Crystal & Symmetry & Case & Functional & Remark & Result & observed \\
\hline
Ta$_2$Bi$_4$O$_{11}$ & P$\bar{1}$ & Ru$_\text{Ta}$ defect (site 2 of 2), site fraction 1/4 & HSE06 & - & cell parameter a 6.572 Å; unit-cell parameter b 7.623 Å; c lattice constant 9.966 Å; ⟨d$_{NN}$⟩ (dopant site, 6-fold coordination) 1.945 Å; volume change per atom -1.519 % & - \\
La3In4Ge & I4/mcm & Sn substituting for In, 1 in 16 & r2SCAN & - & cell parameter a 8.689 Å; c lattice constant 12.14 Å; volume change per atom -0.069 % & - \\
NaAlSe2 & I-42d & Br substituting for Se, 1 in 16 & HSE06 & - & cell parameter a 6.535 Å; c lattice constant 10.15 Å; ⟨d$_{NN}$⟩ (dopant site, 2-fold coordination) 2.637 Å; volume change per atom 2.327 % & - \\
Re$_2$SeTe$_3$ & P$\bar{1}$ & - & r²SCAN+rVV10 & - & cell parameter a 6.949 Å; unit-cell parameter b 7.121 Å; c lattice constant 7.156 Å & - \\
Bi2Sb4S3Te6 & Cm & - & HSE06+D3 & - & cell parameter a 20.59 Å; unit-cell parameter b 4.163 Å; c lattice constant 13.83 Å; crystal density 6.401 g/cm^3; average nearest-neighbour interatomic distance 2.860 Å; angle β between the conventional lattice vectors a and c 129.4 degrees & - \\
CuAl4 & I4/mmm & Ge substituting for Al (next to 8 Al and 4 Cu), 12.5% Ge & r2SCAN & - & cell parameter a 2.799 Å; c lattice constant 19.16 Å; ⟨d$_{NN}$⟩ (dopant site, 12-fold coordination) 2.781 Å; volume change per atom 1.544 % & - \\
CoCuLaP$_2$ & I$\bar{4}$m2 & - & PBEsol & - & cell parameter a 3.906 Å; c lattice constant 10.12 Å; crystal density 6.950 g/cm^3; average nearest-neighbour interatomic distance 2.437 Å; shortest interatomic contact 2.276 Å & - \\
Ga$_5$As$_3$Se$_3$ & Pmm2 & - & HSE06 & - & cell parameter a 3.962 Å; unit-cell parameter b 11.87 Å; c lattice constant 5.680 Å; crystal density 5.040 g/cm^3; average nearest-neighbour interatomic distance 2.417 Å; mean separation ⟨d⟩ between arsenic and its 4 closest neighbors 2.454 Å & - \\
GaHgTeI & - & 2D sheet & r2SCAN & - & cell parameter a 4.161 Å; vertical distance between the top and bottom atoms 5.504 Å & - \\
Pt$_7$Rh$_4$Ru & P$\bar{3}$m1 & Cu$_\text{Pt}$ defect (site 1 of 4), with 3.57% copper & r2SCAN & - & cell parameter a 2.740 Å; c lattice constant 26.88 Å; ⟨d$_{NN}$⟩ (dopant site, 12-fold coordination) 2.713 Å; volume change per atom -0.431 % & - \\
Hf2CrMn3 & R-3m & Fe substituting for Mn, 1 in 12 & r2SCAN & doubtful & cell parameter a 5.169 Å; c lattice constant 12.01 Å; ⟨d$_{NN}$⟩ (dopant site, 6-fold coordination) 2.534 Å; volume change per atom -0.787 % & - \\
Ruddlesden-Popper TiSr$_2$O$_4$ & I4/mmm & Se$_\text{O}$ defect (next to 1 Ti), with 5% selenium & HSE06 & - & cell parameter a 3.905 Å; c lattice constant 12.95 Å; avg. dopant–NN distance 2.582 Å; volume change per atom 4.448 % & - \\
Ga$_3$In$_5$Se$_4$S$_4$ & P1 & - & rVV10 & - & cell parameter a 3.912 Å; unit-cell parameter b 6.791 Å; c lattice constant 16.80 Å & - \\
Sc5Sb4Bi & Immm & - & r2SCAN & - & cell parameter a 4.175 Å; unit-cell parameter b 5.908 Å; c lattice constant 20.90 Å & - \\
IrAsTe & P2$_1$3 & - & HSE06 & - & cell parameter a 6.165 Å; crystal density 11.19 g/cm^3; average nearest-neighbour interatomic distance 2.535 Å; mean separation ⟨d⟩ between tellurium and its 4 closest neighbors 2.617 Å & IrAsTe (pyrite type, Pa-3): density = 11.19 g/cm³ (298 K, X-ray density) \\
BiIn$_2$NiPd & P3m1 & - & r2SCAN & - & cell parameter a 4.482 Å; c lattice constant 5.921 Å; crystal density 9.734 g/cm^3; average nearest-neighbour interatomic distance 2.767 Å; shortest interatomic contact 2.747 Å & - \\
Cu$_2$Co$_5$Ta & I4/mmm & - & r2SCAN & - & cell parameter a 3.497 Å; c lattice constant 15.45 Å; crystal density 10.60 g/cm^3; average nearest-neighbour interatomic distance 2.473 Å; mean separation ⟨d⟩ between tantalum and its 12 closest neighbors 2.591 Å & - \\
perovskite SnSrO$_3$ & Pnma & In$_\text{Sn}$ defect, with 25% indium & r2SCAN & - & cell parameter a 5.771 Å; unit-cell parameter b 8.144 Å; c lattice constant 5.762 Å; ⟨d$_{NN}$⟩ (dopant site, 6-fold coordination) 2.136 Å; volume change per atom 2.141 % & - \\
Rh$_2$BaGeP & - & film with its surfaces parallel to the (100) planes, ≈8-Å-thick layer & PBEsol & - & cell parameter a 3.987 Å; unit-cell parameter b 12.66 Å; average nearest-neighbour interatomic distance 2.500 Å; vertical distance between the top and bottom atoms 6.673 Å & - \\
In$_2$TeSe & R$\bar{3}$m & - & r2SCAN & - & cell parameter a 4.293 Å; c lattice constant 20.82 Å; crystal density 6.538 g/cm^3; average nearest-neighbour interatomic distance 2.996 Å; shortest interatomic contact 2.964 Å & - \\
In$_2$GeSiO$_7$ & Cm & - & HSE06 & - & cell parameter a 6.640 Å; unit-cell parameter b 8.750 Å; c lattice constant 4.835 Å & - \\
BaSiO$_3$ & P2$_1$2$_1$2$_1$ & - & HSE06 & - & cell parameter a 4.579 Å; unit-cell parameter b 5.625 Å; c lattice constant 12.55 Å; crystal density 4.384 g/cm^3; average nearest-neighbour interatomic distance 1.818 Å; shortest interatomic contact 1.599 Å & a = 4.58, b = 5.611, c = 12.431 Å (XRD, on the paper's own axes), density = 4.399 g/cm³ (orthorhombic, 298 K) \\
rhombohedral MoS$_2$ & - & Rh$_\text{Mo}$ defect, with 14.3% rhodium & r²SCAN+D3(BJ) & - & cell parameter a 3.200 Å; c lattice constant 18.15 Å; ⟨d$_{NN}$⟩ (dopant site, 6-fold coordination) 2.381 Å; volume change per atom 0.237 % & - \\
AlAg$_2$ & C2/m & - & r2SCAN & - & cell parameter a 10.46 Å; unit-cell parameter b 2.911 Å; c lattice constant 6.807 Å; crystal density 8.113 g/cm^3; average nearest-neighbour interatomic distance 2.786 Å; angle β between the conventional lattice vectors a and c 106.6 degrees & AlAg2 (Mg type (hP2), P63/mmc): density = 8.12 g/cm³ \\